Relaxed structures from a DFT study of Ni on Bi's site in Bi2Se3 (R-3m)

They can include metastable forms and reference structures, such as a clean host or a free molecule. Learned potentials proposed many of the starting structures, and made any amorphous part.

A periodic cell (Bi19NiSe30, charge -1, atomic moments summing to 1.8 μB), relaxed in r2SCAN+rVV10:
50
Lattice="-10.3616 3.5894 0 -4.1447 -4.7858 -9.76 -6.217 -5.9823 9.76" pbc="T T T"
Se -4.156 -4.777 -9.754
Bi -12.426 -2.398 -7.809
Bi -8.289 -2.398 -7.812
Se -14.525 -3.597 -6.285
Se -10.346 -3.602 -6.281
Se -6.242 -3.605 -6.275
Se -12.418 0.032 -6.275
Se -16.593 -4.799 -3.458
Se -12.458 -4.801 -3.454
Se -8.296 -4.806 -3.458
Se -14.51 -1.212 -3.477
Se -6.222 -1.198 -3.457
Se -10.32 -1.225 -3.424
Bi -18.68 -5.983 -1.901
Bi -14.531 -5.953 -1.891
Bi -10.372 -5.988 -1.904
Bi -6.211 -5.985 -1.91
Bi -12.437 -2.399 -1.89
Bi -8.262 -2.405 -1.891
Bi -4.138 -2.395 -1.927
Bi -10.383 1.19 -1.872
Se -16.597 -7.181 0.005
Se -12.438 -7.183 0.001
Se -8.304 -7.191 0.002
Se -10.357 -3.585 -0.008
Se -8.297 -0.002 0.002
Se -4.154 0.003 -0.001
Se -6.051 -3.672 0.089
Se -14.5 -3.43 0.079
Se -12.579 -0.083 0.085
Ni -14.506 -1.19 1.691
Bi -8.2 -4.794 1.949
Bi -16.535 -4.699 1.947
Bi -12.449 -4.709 1.94
Bi -6.184 -1.289 1.936
Bi -2.126 -1.281 1.93
Bi -10.442 -1.222 1.937
Bi -10.372 -8.359 1.975
Se -5.925 -5.814 3.229
Se -4.146 -2.707 3.226
Se -12.718 -2.231 3.216
Se -14.495 -5.948 3.481
Se -10.338 -5.941 3.492
Se -8.294 -2.41 3.479
Se -8.264 -7.175 6.29
Se -14.562 -3.617 6.318
Se -6.229 -3.59 6.292
Se -10.401 -3.541 6.307
Bi -8.305 -4.764 7.844
Bi -12.469 -4.774 7.874

A periodic cell (Bi19NiSe30, charge +1), relaxed in r2SCAN+rVV10 with forces of up to 0.18 eV/Å left:
50
Lattice="-10.3616 3.5894 0 -4.1447 -4.7858 -9.76 -6.217 -5.9823 9.76" pbc="T T T"
Bi -12.413 -2.391 -7.763
Bi -8.294 -2.419 -7.787
Se -14.525 -3.587 -6.263
Se -10.346 -3.634 -6.245
Se -6.247 -3.624 -6.239
Se -12.403 0.045 -6.231
Se -16.616 -4.825 -3.497
Se -12.47 -4.809 -3.468
Se -8.305 -4.815 -3.476
Se -14.514 -1.223 -3.492
Se -6.237 -1.19 -3.476
Se -10.312 -1.228 -3.449
Bi -4.149 -2.393 -1.952
Bi -18.678 -5.98 -1.902
Bi -14.539 -6.005 -1.941
Bi -10.381 -6.009 -1.895
Bi -6.236 -6.01 -1.938
Bi -12.46 -2.421 -1.925
Bi -8.309 -2.404 -1.934
Bi -10.373 1.214 -1.897
Se -16.596 -7.166 0.029
Se -12.452 -7.174 0.02
Se -8.313 -7.21 0.004
Se -10.345 -3.59 0.008
Se -8.306 -0.014 0.032
Se -4.17 -0.011 -0.005
Se -0.041 -0.008 0.025
Se -5.937 -3.756 0.17
Se -14.494 -3.278 0.19
Se -12.696 -0.139 0.165
Ni -14.508 -1.197 1.561
Bi -16.545 -4.759 1.924
Bi -12.464 -4.759 1.916
Bi -8.256 -4.772 1.925
Bi -6.22 -1.275 1.923
Bi -2.088 -1.256 1.922
Bi -10.423 -1.193 1.926
Bi -10.373 -8.364 2.014
Se -5.781 -5.726 3.096
Se -4.158 -2.901 3.093
Se -12.875 -2.153 3.101
Se -14.498 -5.965 3.487
Se -10.345 -5.934 3.522
Se -8.325 -2.404 3.484
Se -8.255 -7.174 6.266
Se -14.592 -3.643 6.298
Se -6.234 -3.604 6.286
Se -10.425 -3.536 6.276
Bi -12.471 -4.798 7.878
Bi -8.3 -4.774 7.858

A periodic cell (Bi19NiSe30, charge -3), relaxed in r2SCAN+rVV10 with forces of up to 0.16 eV/Å left:
50
Lattice="-10.3616 3.5894 0 -4.1447 -4.7858 -9.76 -6.217 -5.9823 9.76" pbc="T T T"
Bi -12.465 -2.374 -7.836
Bi -8.284 -2.395 -7.837
Se -14.539 -3.613 -6.294
Se -10.383 -3.559 -6.3
Se -6.222 -3.567 -6.3
Se -12.491 -0.034 -6.266
Se -16.574 -4.769 -3.479
Se -12.424 -4.805 -3.482
Se -8.326 -4.761 -3.478
Se -14.529 -1.192 -3.495
Se -10.35 -1.167 -3.494
Se -6.203 -1.205 -3.473
Bi -18.653 -5.987 -1.928
Bi -14.511 -5.97 -1.906
Bi -10.352 -5.966 -1.912
Bi -6.211 -5.946 -1.899
Bi -12.397 -2.361 -1.928
Bi -8.239 -2.399 -1.856
Bi -4.148 -2.398 -1.916
Bi -10.415 1.162 -1.882
Se -14.487 -3.489 -0.117
Se -16.585 -7.179 -0.018
Se -12.455 -7.184 -0.021
Se -8.261 -7.168 0.01
Se -10.377 -3.587 -0.018
Se -6.218 -3.569 -0.039
Se -12.417 0 -0.048
Se -8.298 0.022 -0.038
Se -4.147 0.005 -0.013
Bi -10.464 -1.234 1.917
Bi -10.327 -8.358 1.951
Bi -8.162 -4.822 1.982
Bi -16.43 -4.632 2.018
Bi -12.514 -4.647 2.006
Bi -6.158 -1.263 1.975
Bi -2.179 -1.264 1.959
Ni -14.535 -2.667 2.057
Se -12.633 -2.262 3.38
Se -14.473 -6.038 3.544
Se -10.29 -5.978 3.483
Se -5.998 -5.872 3.456
Se -8.292 -2.392 3.482
Se -4.152 -2.363 3.451
Se -8.305 -7.184 6.269
Se -14.487 -3.564 6.266
Se -10.368 -3.575 6.262
Se -6.216 -3.586 6.267
Bi -12.479 -4.753 7.839
Bi -8.299 -4.768 7.827
Se -6.213 -5.954 9.726

A periodic cell (Bi19NiSe30, charge -2, atomic moments summing to 1.1 μB), relaxed in r2SCAN+rVV10:
50
Lattice="-10.3616 3.5894 0 -4.1447 -4.7858 -9.76 -6.217 -5.9823 9.76" pbc="T T T"
Se -4.168 -4.776 -9.753
Bi -12.431 -2.396 -7.824
Bi -8.286 -2.393 -7.828
Se -14.53 -3.6 -6.307
Se -10.35 -3.608 -6.306
Se -6.245 -3.612 -6.297
Se -12.41 0.034 -6.304
Se -12.458 -4.807 -3.455
Se -8.295 -4.814 -3.457
Se -14.503 -1.211 -3.47
Se -6.207 -1.189 -3.459
Se -16.602 -4.802 -3.444
Se -10.312 -1.219 -3.409
Bi -18.688 -5.991 -1.899
Bi -10.374 -5.985 -1.908
Bi -6.207 -5.984 -1.907
Bi -14.531 -5.937 -1.873
Bi -12.428 -2.399 -1.902
Bi -8.235 -2.414 -1.891
Bi -4.138 -2.399 -1.92
Bi -10.395 1.187 -1.861
Se -16.597 -7.175 0.002
Se -12.439 -7.18 -0.002
Se -8.307 -7.186 -0.004
Se -10.346 -3.588 -0.021
Se -8.295 -0.006 -0.006
Se -4.16 0.004 -0.007
Se -6.059 -3.672 0.072
Se -14.495 -3.445 0.057
Se -12.576 -0.086 0.064
Ni -14.517 -1.173 1.712
Bi -8.194 -4.79 1.934
Bi -16.52 -4.689 1.929
Bi -12.44 -4.707 1.927
Bi -6.187 -1.288 1.926
Bi -2.134 -1.289 1.918
Bi -10.439 -1.227 1.927
Bi -10.371 -8.363 1.961
Se -5.92 -5.8 3.21
Se -4.159 -2.704 3.22
Se -12.723 -2.223 3.178
Se -14.488 -5.947 3.462
Se -10.332 -5.938 3.467
Se -8.304 -2.407 3.464
Se -8.268 -7.177 6.297
Se -14.57 -3.619 6.324
Se -6.23 -3.591 6.293
Se -10.403 -3.538 6.323
Bi -8.31 -4.76 7.835
Bi -12.472 -4.772 7.87

A periodic cell (Bi19NiSe30, atomic moments summing to 0.9 μB), relaxed in r2SCAN+rVV10:
50
Lattice="-10.3616 3.5894 0 -4.1447 -4.7858 -9.76 -6.217 -5.9823 9.76" pbc="T T T"
Se -4.161 -4.78 -9.758
Bi -12.425 -2.388 -7.8
Bi -8.287 -2.402 -7.802
Se -14.521 -3.585 -6.274
Se -10.348 -3.598 -6.262
Se -6.231 -3.595 -6.255
Se -12.393 0.048 -6.271
Se -16.601 -4.807 -3.47
Se -12.456 -4.805 -3.465
Se -8.29 -4.803 -3.458
Se -14.489 -1.216 -3.478
Se -10.295 -1.234 -3.42
Se -6.225 -1.203 -3.45
Bi -18.685 -5.971 -1.896
Bi -14.534 -5.961 -1.903
Bi -10.375 -5.994 -1.911
Bi -6.21 -6.004 -1.927
Bi -12.451 -2.428 -1.896
Bi -8.294 -2.399 -1.915
Bi -4.138 -2.401 -1.927
Bi -10.337 1.229 -1.882
Se -16.591 -7.166 0.016
Se -12.437 -7.171 0.01
Se -8.294 -7.195 -0.004
Se -10.341 -3.596 0.009
Se -14.489 -3.523 0.015
Se -8.325 -0.006 0.026
Se -4.166 -0.004 -0.005
Se -5.93 -3.752 0.197
Se -12.707 -0.158 0.199
Ni -14.505 -1.137 1.643
Bi -8.22 -4.767 1.936
Bi -16.521 -4.726 1.912
Bi -12.464 -4.733 1.905
Bi -10.43 -1.191 1.925
Bi -10.361 -8.353 1.984
Bi -6.185 -1.265 1.973
Bi -2.121 -1.25 1.967
Se -5.799 -5.735 3.138
Se -12.852 -2.16 3.135
Se -4.146 -2.647 3.285
Se -14.493 -5.958 3.475
Se -10.338 -5.94 3.492
Se -8.316 -2.406 3.493
Se -8.261 -7.182 6.295
Se -14.578 -3.629 6.311
Se -10.428 -3.581 6.284
Se -6.239 -3.599 6.29
Bi -8.314 -4.768 7.835
Bi -12.449 -4.787 7.878

A periodic cell (Bi19NiSe30, atomic moments summing to 2.4 μB), relaxed in r2SCAN+rVV10:
50
Lattice="-10.3616 3.5894 0 -4.1447 -4.7858 -9.76 -6.217 -5.9823 9.76" pbc="T T T"
Bi -12.434 -2.391 -7.812
Bi -8.295 -2.39 -7.812
Se -14.535 -3.588 -6.284
Se -10.35 -3.602 -6.277
Se -6.25 -3.594 -6.271
Se -12.426 0.039 -6.276
Se -16.588 -4.796 -3.466
Se -12.45 -4.798 -3.464
Se -8.28 -4.81 -3.46
Se -14.497 -1.215 -3.471
Se -6.205 -1.207 -3.463
Se -10.303 -1.239 -3.418
Bi -18.668 -5.985 -1.918
Bi -14.518 -5.95 -1.895
Bi -10.37 -5.996 -1.92
Bi -6.202 -5.983 -1.91
Bi -12.43 -2.407 -1.884
Bi -8.252 -2.411 -1.896
Bi -4.137 -2.406 -1.916
Bi -10.369 1.192 -1.882
Se -16.595 -7.18 -0.001
Se -12.44 -7.183 -0.007
Se -8.307 -7.19 0
Se -10.352 -3.591 -0.006
Se -8.295 0.006 0
Se -4.162 0.007 -0.005
Se -0.015 0.001 0.006
Se -6.032 -3.69 0.119
Se -14.492 -3.468 0.071
Se -12.585 -0.087 0.105
Ni -14.514 -1.159 1.747
Bi -16.542 -4.708 1.941
Bi -12.464 -4.707 1.945
Bi -6.208 -1.278 1.941
Bi -2.123 -1.26 1.931
Bi -10.456 -1.213 1.939
Bi -10.378 -8.353 1.978
Bi -8.212 -4.777 1.954
Se -5.934 -5.813 3.222
Se -4.16 -2.692 3.224
Se -12.724 -2.226 3.227
Se -14.503 -5.947 3.491
Se -10.338 -5.938 3.497
Se -8.311 -2.401 3.493
Se -8.27 -7.192 6.292
Se -14.557 -3.618 6.297
Se -10.388 -3.556 6.297
Se -6.222 -3.6 6.274
Bi -8.303 -4.767 7.832
Bi -12.46 -4.78 7.852

A periodic cell (Bi19NiSe30, atomic moments summing to 0.9 μB), relaxed in r2SCAN+rVV10:
50
Lattice="-10.3616 3.5894 0 -4.1447 -4.7858 -9.76 -6.217 -5.9823 9.76" pbc="T T T"
Bi -12.412 -2.436 -7.773
Bi -8.292 -2.441 -7.79
Se -10.34 -3.651 -6.252
Se -6.246 -3.652 -6.26
Se -14.522 -3.624 -6.279
Se -12.421 -0.005 -6.225
Se -14.516 -1.242 -3.46
Se -16.586 -4.818 -3.446
Se -12.467 -4.821 -3.428
Se -8.298 -4.848 -3.445
Se -10.305 -1.264 -3.435
Se -6.226 -1.219 -3.442
Bi -18.657 -6.016 -1.902
Bi -14.532 -6.014 -1.9
Bi -10.374 -6.024 -1.873
Bi -6.22 -6.009 -1.896
Bi -12.44 -2.424 -1.876
Bi -8.3 -2.424 -1.921
Bi -4.13 -2.412 -1.924
Bi -10.377 1.181 -1.872
Se -16.599 -7.209 0.028
Se -12.441 -7.198 0.033
Se -8.308 -7.222 0.029
Se -10.361 -3.606 0.006
Se -12.443 -0.019 -0.013
Se -8.302 -0.04 0.022
Se -4.147 -0.032 0.015
Se -10.386 3.563 0.027
Se -5.932 -3.77 0.205
Se -14.499 -3.292 0.214
Ni -14.602 -1.268 1.68
Bi -12.481 -4.755 1.933
Bi -6.212 -1.324 1.931
Bi -2.102 -1.309 1.9
Bi -10.448 -1.224 1.911
Bi -10.381 -8.389 2.016
Bi -16.568 -4.756 1.996
Bi -8.245 -4.83 1.99
Se -4.163 -2.897 3.135
Se -12.866 -2.18 3.139
Se -5.995 -5.875 3.297
Se -14.496 -5.984 3.504
Se -10.368 -5.955 3.529
Se -8.32 -2.422 3.483
Se -8.264 -7.188 6.288
Se -14.498 -3.618 6.3
Se -6.219 -3.613 6.312
Se -10.398 -3.536 6.315
Bi -12.477 -4.786 7.881
Bi -8.283 -4.8 7.865

A periodic cell (Bi37NiSe57, charge -1, atomic moments summing to 1.8 μB), relaxed in r2SCAN+rVV10:
95
Lattice="-4.1447 9.5717 -9.76 -14.5063 3.5894 0 -4.1447 11.9646 9.76" pbc="T T T"
Se -18.65 13.168 -9.748
Bi -16.577 11.965 -7.822
Bi -12.425 11.989 -7.815
Bi -8.289 11.979 -7.825
Se -4.14 7.17 -6.272
Se -14.501 10.772 -6.269
Se -10.358 10.768 -6.273
Se -6.218 10.774 -6.272
Se -16.577 14.365 -6.268
Se -12.409 14.389 -6.263
Se -8.281 14.386 -6.27
Se -10.353 5.981 -3.482
Se -6.199 5.982 -3.471
Se -16.577 9.57 -3.477
Se -12.425 9.569 -3.485
Se -8.273 9.577 -3.472
Se -4.132 9.574 -3.49
Se -10.304 13.137 -3.452
Se -14.491 13.167 -3.471
Se -6.212 13.155 -3.472
Se -16.565 16.745 -3.474
Se -12.447 16.73 -3.459
Se -8.291 16.756 -3.486
Bi -12.428 4.782 -1.928
Bi -8.277 4.787 -1.921
Bi -4.132 4.829 -1.886
Bi -14.496 8.365 -1.933
Bi -10.349 8.379 -1.922
Bi -6.191 8.384 -1.911
Bi -8.246 11.945 -1.887
Bi -16.564 11.968 -1.92
Bi -12.405 11.954 -1.906
Bi -18.64 15.55 -1.915
Bi -14.52 15.536 -1.901
Bi -10.35 15.542 -1.902
Bi -6.224 15.561 -1.927
Bi -12.437 19.134 -1.923
Bi -8.295 19.146 -1.935
Bi -16.574 19.151 -1.932
Se -10.355 3.588 0.005
Se -6.211 3.59 -0.002
Se -2.066 3.588 -0.002
Se -12.429 7.177 0
Se -8.284 7.177 -0.009
Se -14.488 10.752 -0.014
Se -10.352 10.766 -0.002
Se -12.423 14.351 0.002
Se -8.289 14.35 0.007
Se -14.507 17.949 -0.002
Se -10.357 17.94 0.017
Se -18.648 17.952 -0.008
Se -20.726 21.535 0.008
Se -16.573 21.541 0.007
Se -12.436 21.535 0.016
Se -4.134 7.349 0.08
Se -6.056 10.677 0.084
Se -16.704 14.274 0.069
Ni -4.143 9.568 1.715
Bi -14.511 6.01 1.943
Bi -6.167 6.07 1.935
Bi -8.19 9.56 1.939
Bi -16.611 9.654 1.93
Bi -14.597 13.144 1.926
Bi -10.371 13.135 1.946
Bi -6.163 13.074 1.931
Bi -16.637 16.664 1.923
Bi -12.452 16.729 1.931
Bi -8.274 16.718 1.942
Bi -18.652 20.32 1.948
Bi -14.531 20.314 1.941
Bi -10.363 20.332 1.934
Bi -10.344 5.992 1.953
Bi -12.416 9.569 1.959
Se -5.943 8.528 3.24
Se -16.852 12.123 3.224
Se -18.647 15.226 3.227
Se -14.509 8.409 3.494
Se -10.321 8.371 3.498
Se -12.46 11.956 3.494
Se -8.266 11.95 3.492
Se -14.53 15.531 3.483
Se -10.367 15.541 3.489
Se -6.195 15.519 3.493
Se -16.6 19.107 3.492
Se -12.438 19.131 3.488
Se -14.519 10.778 6.269
Se -10.352 10.773 6.278
Se -6.217 10.766 6.275
Se -16.579 14.353 6.272
Se -12.43 14.354 6.28
Se -8.284 14.406 6.309
Se -18.646 17.92 6.267
Bi -14.509 13.164 7.833
Bi -6.215 13.166 7.844
Bi -10.355 13.177 7.852

A periodic cell (Bi37NiSe57, charge +1), relaxed in r2SCAN+rVV10:
95
Lattice="-4.1447 9.5717 -9.76 -14.5063 3.5894 0 -4.1447 11.9646 9.76" pbc="T T T"
Bi -16.578 11.961 -7.823
Bi -12.435 11.98 -7.819
Bi -8.295 11.962 -7.821
Se -4.141 7.171 -6.272
Se -14.507 10.763 -6.275
Se -10.367 10.762 -6.272
Se -6.218 10.768 -6.271
Se -16.573 14.363 -6.272
Se -12.407 14.394 -6.266
Se -8.285 14.374 -6.295
Se -10.363 5.976 -3.497
Se -6.209 5.978 -3.493
Se -16.581 9.562 -3.501
Se -12.428 9.566 -3.495
Se -8.285 9.576 -3.493
Se -4.137 9.57 -3.514
Se -10.299 13.132 -3.46
Se -14.479 13.162 -3.496
Se -6.224 13.157 -3.495
Se -16.561 16.749 -3.502
Se -12.445 16.733 -3.467
Se -8.315 16.755 -3.493
Bi -4.142 4.781 -1.953
Bi -6.215 8.372 -1.96
Bi -16.566 11.958 -1.97
Bi -18.647 15.561 -1.965
Bi -14.489 15.561 -1.964
Bi -12.429 4.776 -1.936
Bi -8.3 4.784 -1.931
Bi -14.493 8.356 -1.948
Bi -10.364 8.361 -1.93
Bi -12.428 11.935 -1.907
Bi -8.287 11.961 -1.948
Bi -10.338 15.56 -1.886
Bi -6.224 15.568 -1.934
Bi -8.291 19.149 -1.939
Bi -16.591 19.163 -1.944
Bi -12.437 19.171 -1.91
Se -0.012 0.011 0.002
Se -10.357 3.59 0
Se -6.21 3.613 0.004
Se -2.075 3.601 -0.004
Se -12.435 7.176 -0.01
Se -8.282 7.184 -0.017
Se -14.492 10.751 -0.034
Se -10.34 10.763 0.002
Se -12.454 14.348 0
Se -8.294 14.336 0.008
Se -18.658 17.949 -0.034
Se -14.533 17.933 -0.015
Se -10.366 17.931 0.006
Se -20.737 21.531 -0.003
Se -16.58 21.544 -0.01
Se -12.449 21.526 0.008
Se -16.816 14.214 0.138
Se -4.135 7.484 0.159
Se -5.949 10.616 0.162
Ni -4.145 9.57 1.552
Bi -14.511 5.999 1.942
Bi -10.352 5.989 1.943
Bi -6.182 6.02 1.889
Bi -16.616 9.606 1.892
Bi -8.244 9.581 1.899
Bi -6.205 13.101 1.894
Bi -14.563 13.169 1.893
Bi -16.602 16.696 1.884
Bi -12.44 16.746 1.941
Bi -8.282 16.73 1.945
Bi -18.66 20.317 1.939
Bi -14.533 20.32 1.946
Bi -10.365 20.335 1.942
Bi -12.433 9.568 1.951
Bi -10.392 13.15 1.954
Se -5.804 8.614 3.092
Se -16.995 12.198 3.089
Se -18.656 15.072 3.088
Se -14.525 8.412 3.489
Se -10.324 8.376 3.495
Se -12.486 11.957 3.493
Se -8.281 11.961 3.473
Se -14.536 15.539 3.463
Se -6.196 15.513 3.487
Se -10.374 15.551 3.497
Se -16.613 19.096 3.488
Se -12.446 19.139 3.492
Se -14.541 10.785 6.25
Se -10.357 10.789 6.274
Se -6.231 10.772 6.268
Se -16.594 14.349 6.256
Se -12.441 14.357 6.271
Se -8.291 14.418 6.297
Se -18.655 17.901 6.256
Bi -14.521 13.171 7.825
Bi -10.387 13.169 7.852
Bi -6.202 13.155 7.85

A periodic cell (Bi37NiSe57, atomic moments summing to 0.9 μB), relaxed in r2SCAN+rVV10:
95
Lattice="-4.1447 9.5717 -9.76 -14.5063 3.5894 0 -4.1447 11.9646 9.76" pbc="T T T"
Se -4.15 9.582 -9.748
Bi -16.581 11.974 -7.824
Bi -12.429 11.993 -7.818
Bi -8.294 11.972 -7.827
Se -4.143 7.179 -6.268
Se -14.501 10.779 -6.271
Se -10.361 10.772 -6.273
Se -6.22 10.775 -6.271
Se -16.575 14.371 -6.269
Se -12.392 14.404 -6.273
Se -8.282 14.384 -6.295
Se -10.363 5.982 -3.488
Se -6.213 5.983 -3.492
Se -16.573 9.573 -3.496
Se -12.426 9.573 -3.485
Se -8.279 9.579 -3.478
Se -4.134 9.578 -3.496
Se -14.478 13.168 -3.477
Se -6.217 13.155 -3.47
Se -16.567 16.747 -3.475
Se -12.463 16.725 -3.451
Se -8.311 16.753 -3.477
Se -10.285 13.13 -3.444
Bi -12.435 4.782 -1.929
Bi -8.291 4.787 -1.932
Bi -4.139 4.818 -1.916
Bi -14.5 8.359 -1.942
Bi -10.358 8.372 -1.924
Bi -6.198 8.364 -1.936
Bi -12.426 11.942 -1.897
Bi -16.573 11.952 -1.941
Bi -8.28 11.958 -1.924
Bi -18.644 15.555 -1.926
Bi -14.49 15.561 -1.94
Bi -10.332 15.552 -1.862
Bi -6.225 15.568 -1.914
Bi -16.587 19.161 -1.92
Bi -12.448 19.157 -1.9
Bi -8.297 19.152 -1.932
Se -10.357 3.593 0.004
Se -6.209 3.606 -0.002
Se -2.072 3.598 -0.006
Se -12.432 7.179 -0.003
Se -8.283 7.183 -0.014
Se -4.132 7.238 -0.014
Se -14.486 10.76 -0.021
Se -10.341 10.764 0.008
Se -12.45 14.35 0.013
Se -8.308 14.352 0.01
Se -10.369 17.937 0.014
Se -18.662 17.953 -0.009
Se -14.52 17.95 -0.006
Se -20.733 21.534 0.01
Se -16.583 21.544 0.009
Se -12.442 21.533 0.007
Se -5.934 10.606 0.195
Se -16.839 14.204 0.182
Ni -4.142 9.645 1.639
Bi -14.513 6.01 1.94
Bi -6.162 6.048 1.879
Bi -16.63 9.63 1.881
Bi -8.212 9.585 1.913
Bi -14.59 13.17 1.911
Bi -12.453 16.745 1.945
Bi -18.657 20.336 1.947
Bi -14.533 20.325 1.941
Bi -10.364 20.34 1.942
Bi -10.345 5.997 1.951
Bi -12.427 9.571 1.963
Bi -10.385 13.145 1.963
Bi -6.17 13.108 1.959
Bi -16.64 16.704 1.951
Bi -8.283 16.731 1.952
Se -5.813 8.61 3.12
Se -16.988 12.198 3.119
Se -18.655 15.296 3.276
Se -14.531 8.418 3.483
Se -10.321 8.374 3.501
Se -12.485 11.957 3.501
Se -8.279 11.951 3.492
Se -14.538 15.54 3.486
Se -10.376 15.548 3.501
Se -6.206 15.535 3.504
Se -16.602 19.126 3.503
Se -12.444 19.142 3.494
Se -14.538 10.783 6.267
Se -10.367 10.771 6.281
Se -6.228 10.753 6.271
Se -16.588 14.35 6.27
Se -12.44 14.357 6.273
Se -8.292 14.359 6.276
Se -18.652 17.92 6.259
Bi -14.515 13.17 7.835
Bi -10.36 13.174 7.829
Bi -6.226 13.158 7.819

A periodic cell (Bi19NiSe30, charge +1), relaxed in HSE06:
50
Lattice="-10.3616 3.5894 0 -4.1447 -4.7858 -9.76 -6.217 -5.9823 9.76" pbc="T T T"
Bi -12.41 -2.394 -7.789
Bi -8.291 -2.423 -7.808
Se -14.523 -3.589 -6.317
Se -10.349 -3.628 -6.298
Se -6.244 -3.621 -6.29
Se -12.408 0.039 -6.283
Se -16.614 -4.814 -3.439
Se -12.479 -4.804 -3.419
Se -8.302 -4.803 -3.424
Se -14.511 -1.225 -3.448
Se -10.314 -1.233 -3.41
Se -6.236 -1.19 -3.427
Bi -18.68 -5.971 -1.882
Bi -14.542 -6.007 -1.921
Bi -10.383 -6.003 -1.877
Bi -6.241 -6 -1.924
Bi -12.459 -2.421 -1.907
Bi -8.319 -2.393 -1.919
Bi -4.155 -2.393 -1.934
Bi -10.364 1.221 -1.888
Se -16.601 -7.164 0.028
Se -12.45 -7.169 0.017
Se -8.311 -7.209 0
Se -10.344 -3.593 0.011
Se -8.307 -0.018 0.031
Se -4.171 -0.013 -0.007
Se -0.046 -0.012 0.017
Se -5.941 -3.751 0.17
Se -14.492 -3.285 0.189
Se -12.694 -0.142 0.169
Ni -14.506 -1.198 1.539
Bi -16.54 -4.764 1.908
Bi -12.465 -4.761 1.901
Bi -8.252 -4.772 1.907
Bi -6.22 -1.28 1.898
Bi -2.084 -1.261 1.901
Bi -10.424 -1.194 1.901
Bi -10.37 -8.364 1.992
Se -5.783 -5.732 3.059
Se -4.157 -2.897 3.056
Se -12.87 -2.154 3.061
Se -14.497 -5.968 3.442
Se -8.322 -2.408 3.432
Se -10.339 -5.941 3.472
Se -8.264 -7.18 6.324
Se -6.242 -3.598 6.342
Se -10.421 -3.535 6.335
Se -14.589 -3.648 6.351
Bi -12.468 -4.801 7.903
Bi -8.296 -4.777 7.881

A periodic cell (Bi19NiSe30, net moment 1 μB), relaxed in HSE06 with forces of up to 0.12 eV/Å left:
50
Lattice="-10.3616 3.5894 0 -4.1447 -4.7858 -9.76 -6.217 -5.9823 9.76" pbc="T T T"
Bi -12.427 -2.386 -7.819
Bi -8.285 -2.404 -7.819
Se -14.523 -3.586 -6.312
Se -10.352 -3.591 -6.308
Se -6.23 -3.592 -6.295
Se -12.397 0.048 -6.317
Se -16.595 -4.801 -3.436
Se -12.458 -4.805 -3.431
Se -8.288 -4.785 -3.409
Se -14.489 -1.217 -3.435
Se -10.298 -1.237 -3.383
Se -6.23 -1.208 -3.411
Bi -18.685 -5.962 -1.878
Bi -14.535 -5.963 -1.891
Bi -10.379 -5.99 -1.896
Bi -6.214 -6.008 -1.914
Bi -12.452 -2.435 -1.884
Bi -8.304 -2.388 -1.896
Bi -4.146 -2.4 -1.908
Bi -10.336 1.229 -1.866
Se -16.592 -7.169 0.013
Se -12.437 -7.17 0.011
Se -8.293 -7.192 -0.002
Se -10.345 -3.595 0.013
Se -14.486 -3.532 0.008
Se -8.326 -0.001 0.029
Se -4.167 -0.003 -0.003
Se -5.947 -3.747 0.187
Se -12.687 -0.156 0.189
Ni -14.501 -1.12 1.626
Bi -8.218 -4.764 1.922
Bi -16.516 -4.736 1.892
Bi -12.467 -4.741 1.885
Bi -10.425 -1.189 1.909
Bi -10.362 -8.352 1.966
Bi -6.17 -1.266 1.962
Bi -2.129 -1.254 1.957
Se -5.808 -5.748 3.101
Se -12.837 -2.169 3.096
Se -4.144 -2.625 3.263
Se -14.491 -5.961 3.438
Se -10.335 -5.944 3.449
Se -8.304 -2.405 3.453
Se -8.276 -7.191 6.341
Se -10.421 -3.596 6.33
Se -6.245 -3.597 6.33
Se -14.582 -3.633 6.356
Bi -12.445 -4.792 7.896
Bi -8.313 -4.773 7.857
Se -6.231 -5.977 9.756

A periodic cell (Bi19NiSe30, charge -1, net moment 2 μB), relaxed in HSE06:
50
Lattice="-10.3616 3.5894 0 -4.1447 -4.7858 -9.76 -6.217 -5.9823 9.76" pbc="T T T"
Bi -12.425 -2.395 -7.827
Bi -8.288 -2.395 -7.827
Se -14.521 -3.598 -6.32
Se -10.347 -3.599 -6.322
Se -6.245 -3.602 -6.314
Se -12.418 0.033 -6.315
Se -16.587 -4.793 -3.418
Se -12.465 -4.798 -3.417
Se -8.294 -4.793 -3.412
Se -14.511 -1.211 -3.438
Se -10.328 -1.223 -3.389
Se -6.224 -1.202 -3.417
Bi -18.679 -5.985 -1.886
Bi -14.531 -5.957 -1.877
Bi -10.377 -5.984 -1.891
Bi -6.212 -5.982 -1.896
Bi -12.439 -2.402 -1.874
Bi -8.271 -2.395 -1.876
Bi -4.148 -2.397 -1.909
Bi -10.379 1.195 -1.861
Se -10.372 -10.76 0.002
Se -16.597 -7.185 0.003
Se -12.437 -7.185 0.001
Se -8.304 -7.191 0.001
Se -10.361 -3.584 -0.008
Se -8.294 0.004 0.001
Se -4.153 0.005 -0.001
Se -6.059 -3.669 0.082
Se -14.5 -3.436 0.073
Se -12.572 -0.08 0.077
Ni -14.502 -1.193 1.684
Bi -8.194 -4.791 1.933
Bi -16.528 -4.703 1.928
Bi -12.451 -4.709 1.921
Bi -6.178 -1.295 1.918
Bi -2.124 -1.286 1.914
Bi -10.443 -1.222 1.917
Bi -10.372 -8.364 1.958
Se -5.942 -5.829 3.2
Se -4.144 -2.691 3.199
Se -12.695 -2.243 3.19
Se -14.492 -5.945 3.448
Se -10.333 -5.944 3.446
Se -8.292 -2.408 3.444
Se -8.281 -7.188 6.336
Se -6.228 -3.588 6.33
Se -14.565 -3.621 6.35
Se -10.39 -3.542 6.35
Bi -12.471 -4.771 7.887
Bi -8.301 -4.765 7.861
